DFT results

Compound	Symmetry	System	experiment	Theory	Remark	Result
Ca2ZnO3	P-3m1	-	-	r2SCAN meta-GGA	-	εs 22.2
MgTi2Sn	P4/mmm	-	-	DFT (PBEsol)	-	formation energy -0.21 eV/atom
IrAgZn4Si2	P-6m2	-	-	DFT-LDA	-	atomic volume 14.7 Å³ per atom
PbZn3Hg2S5Se	Cm	-	-	r²SCAN+rVV10	-	formation energy -0.64 eV/atom
Be3Cd2STe4	Cm	-	-	HSE06 hybrid DFT	-	ρ 5.287 g/cm^3; avg. NN distance rNN 2.413 Å; lattice constant a 21.48 Å; b lattice parameter 4.070 Å; c-axis length 5.903 Å; β (conventional cell) 104.8 deg
KMnF2Cl2	P4/mmm	-	-	r²SCAN+rVV10	-	DOS within ~0.2 eV of EF 0.134 states/eV per atom; spin polarization near EF 100 %; highest spin magnetic moment among all atomic sites 3.857 Bohr magnetons
Ag3CuPd2Sn2	Amm2	-	-	rev-vdW-DF2	-	calculated band gap 0.00 eV
LaY3Ni4	Cm	-	-	r2SCAN meta-GGA	-	formation energy -0.35 eV/atom
SrPdF6	Fm-3m	-	-	evGW0@PBEsol	-	calculated minimum vertical band gap 6.987 eV
In2Ga2SSe3	Cm	-	-	PET-OMat-S+D3(BJ) (machine-learned potential)	-	VRH shear modulus G 17.25 GPa; Young's modulus (Voigt–Reuss–Hill average) 43.33 GPa; ν_VRH 0.256
Pb3ZnS2Se2	R3m	-	-	TASK	-	conduction-band effective mass 0.30 m_0
LiHg2TlSe2O2	C2	-	-	MACE-MPA-0 (machine-learned potential)	without LO-TO splitting	top zone-centre optical mode 435 1/cm
CsRbNaAlH6	F-43m	-	-	r²SCANh	-	calculated band gap 3.40 eV
Ca2SnO4	Pbam	+1.5% biaxial strain in the (001) plane	-	HISS	without LO-TO splitting	top zone-centre optical mode 651 1/cm
RuGe2	I4/mcm	-	-	DFT (PBEsol)	-	⟨ρλ⟩ (orientational average) 9.613 10⁻¹⁶ Ω m²; product of resistivity and electron mean free path in the ab plane 9.092 10⁻¹⁶ Ω m²; ρλ along the c-axis 10.86 10⁻¹⁶ Ω m²; ν_VRH 0.294; speed of sound (longitudinal, polycrystalline) 5.615 km/s; vt (polycrystal) 3.030 km/s
ZnCdSSe	Cm	-	Cd0.5Zn0.5S0.5Se0.5 (wurtzite, P63mc): band gap 2.43 eV (film, 300 K, optical transmission)	DFT (PBEsol)	-	calculated band gap 1.02 eV